Simulation summary

| compound | space group | system | theory | remark | result | experiment |
|---|---|---|---|---|---|---|
| Nb2O5 (niobium pentoxide) | P-1, no. 2 | Sn substituting for Nb, 1/8 substitution | HSE06 | - | a 3.829 angstrom; lattice constant b 4.005 angstrom; c 6.699 angstrom; average distance from the dopant site to its 6 nearest neighbors 2.037 angstrom; ΔV_atom/V_atom 1.182 % | - |
| γ-copper(I) iodide (110) surface | F-43m, no. 216 | 8.4 Å thick film | r²SCAN | - | surface energy per unit area 0.14 J m⁻² | - |
| ScMnGe | P31m | neutral Sc-on-Mn antisite, 27-atom cell | PBEsol+DMFT | - | largest persistent d-electron local moment in the paramagnet 3.146 Bohr magnetons; largest unscreened (instantaneous) d-shell local moment 3.388 Bohr magnetons | - |
| WAs2 (tungsten diarsenide) | C2/m, no. 12 | Y substituting for W, 1/12 substitution | PBEsol | - | DOS near EF (about ±0.4 eV) 0.397 states/eV per atom | - |
| RbO8 | P4/mmm, no. 123 | neutral Rb interstitial, cell size N_atoms = 36 | rVV10 | - | DOS near EF (about ±0.4 eV) 0.486 states/eV per atom | - |
| RhPdIn2 | P4/mmm, no. 123 | Cd substituting for In, 1/16 substitution | r²SCAN | - | DOS near EF (about ±0.4 eV) 0.394 states/eV per atom | - |
| β-Y2Si2O7 | C2/m | Sc substituting for Y, 1 in 6 | DD-RSH-CAM | - | theoretical largest energy gap near the Fermi level 8.793 eV; theoretical ε(lowest unoccupied) − ε(highest occupied) 8.793 eV | - |
| Sr3PdAl3Ge2 | P-62m, no. 189 | - | HSE06 | - | formation energy from the elements -0.56 eV/atom | - |
| matlockite-type bismuth oxybromide | - | 2D form, 1 layer thick | HSE06+D3 | - | theoretical lowest direct band-gap energy E_dir 4.048 eV | bulk BiOBr (P4/nmm): smallest direct gap 3.0 eV (293 K, optical absorption) |
| Ni6AuIn4Bi | P-6m2 | Pb substituting for In (site 2 of 3), 1 in 12 | vdW-DF | - | DOS near EF (about ±0.4 eV) 0.563 states/eV per atom | - |
| stannite-type CuMn2InSe4 | I-42m, no. 121 | Ag substituting for Mn, 1/8 substitution | r²SCAN | - | a 5.807 angstrom; c 11.75 angstrom; average distance from the dopant site to its 4 nearest neighbors 2.614 angstrom; ΔV_atom/V_atom 0.335 % | - |
| Sc5IrZn4 (101) surface | P4/mmm, no. 123 | 12.8 Å thick film | r²SCAN | - | WF 3.49 eV | - |
| Sr2TeH2 (100) surface | I4/mmm, no. 139 | 12.3 Å thick film | mBEEF | - | VBM depth below vacuum 2.54 eV | - |
| Sr2LaCoMnO7 | I4mm, no. 107 | neutral Sr vacancy (9-fold site), relative to the pure elements, supercell of 48 atoms | BLYP | doubtful: it includes the strain energy of another functional's geometry | energy of formation 6.03 eV | - |
| TaIrNi4 | F-43m, no. 216 | - | PBEsol | - | average volume per atom 11.8 Å³/atom | - |
| La2Cu2O5 | C2/m | - | MACE-MPA-0 (machine-learned potential) | - | average volume per atom 14.3 Å³/atom | La2Cu2O5 (Pbam): volume 12.53 Å³/atom (diffraction) |